Simulation summary

HSE06+D3 run on chalcopyrite CuGaSe2 finished: computed band-gap energy = 1.55 eV; vs lab value: band gap = 1.67 eV (chalcopyrite, direct)
DD-r²SCANH with spin-orbit coupling run on Cu2GaAlSe4 (I-4, #82) finished: computed band-gap energy = 1.79 eV; vs lab value: CuAl0.5Ga0.5Se2 (alloy): band gap = 2.21 eV (single crystal, 10 K, from A exciton series, wavelength-modulated reflectivity)
HSE06 run on AgBi5Nb4O18 (Cm, #8) finished: computed band-gap energy = 3.52 eV
HSEsol run on Hg27OS26 (F-43m) finished: computed band-gap energy = 0.17 eV
r2SCAN run on Y27AlB53 (P-6m2, #187), NM calculation finished: computed band-gap energy = 0.00 eV
r2SCAN run on Sm2Ir2Ga (Immm, #71) (remark: 4f levels left out) finished: computed band-gap energy = 0.00 eV
r²SCAN+rVV10 run on NbNi (R-3m, #166) finished: computed band-gap energy = 0.00 eV
r2SCAN run on Cd16FeSi15N32 (P1) finished: computed band-gap energy = 0.34 eV
HSE06 run on BaZn2O3 (Immm) finished: computed band-gap energy = 3.16 eV
HSE06 run on Al2CS (R-3m, #166) finished: computed band-gap energy = 3.36 eV
HSE06 run on Sn15VTe16 (Im-3m) finished: computed band-gap energy = 0.00 eV
DD-r²SCANH run on CaAlSiO4F (C2/c) finished: computed band-gap energy = 9.48 eV
HSE06 run on Cu8SnS6 (Pmn21) finished: computed band-gap energy = 1.33 eV
B3LYP run on Lu7Bi8RhO32 (C2, #5) finished: computed band-gap energy = 1.42 eV
HSE06 run on rocksalt LaP finished: computed band-gap energy = 0.15 eV
HSE06 run on NdCu3S3 (P-31m) (remark: 4f levels left out) finished: computed band-gap energy = 1.87 eV
GW (G0W0 from r²SCAN) run on rocksalt PbTe (Fm-3m, #225), start: r²SCAN finished: computed band-gap energy = 1.26 eV; vs lab value: band gap = 0.29 eV (NaCl type, at L)
DD-r²SCANH with spin-orbit coupling run on GaNbO4 (C2/m, #12) finished: computed band-gap energy = 6.16 eV
DD-r²SCANH with spin-orbit coupling run on Cd5Te4Se (P3m1) finished: computed band-gap energy = 1.19 eV; vs lab value: Cd5Te4Se (alloy, F-43m): band gap = 1.43 eV (photoluminescence)
r2SCAN run on TiNbAlC (P-3m1, #164) finished: computed band-gap energy = 0.00 eV
HSE06 run on ZrMo2O8 (Pmn2_1, #31) finished: computed band-gap energy = 4.86 eV
HSE06 run on Sn3Se3S (P2_1/m, #11) finished: computed band-gap energy = 0.11 eV
HSE06 run on Li8Nb2O9 (P-1) finished: computed band-gap energy = 5.02 eV
HSE06 run on MgAl6O10 (Cm, #8) finished: computed band-gap energy = 5.53 eV
r2SCAN run on LuGaO3 (P6_3/mmc, #194) finished: computed band-gap energy = 3.01 eV
r2SCAN run on MgVSi2O6 (C2/c, #15) finished: computed band-gap energy = 2.00 eV
DD-r²SCANH run on grossite (CaAl4O7) finished: computed band-gap energy = 8.02 eV
r²SCAN+rVV10 run on Rb2Sr(SeO3)2 (R-3m, #166) finished: computed band-gap energy = 4.71 eV
HSE06 run on Al48ZrGe11O96 (C2/m, #12) finished: computed band-gap energy = 5.76 eV
r²SCAN+U run on Ca2BiCrO6 (Cmc2_1, #36) finished: computed band-gap energy = 0.73 eV
r²SCAN+rVV10 run on La3Co2TlSn6 (Cmmm) finished: computed band-gap energy = 0.00 eV
r2SCAN run on Na2CdSiO4 (Pc, #7) finished: computed band-gap energy = 3.04 eV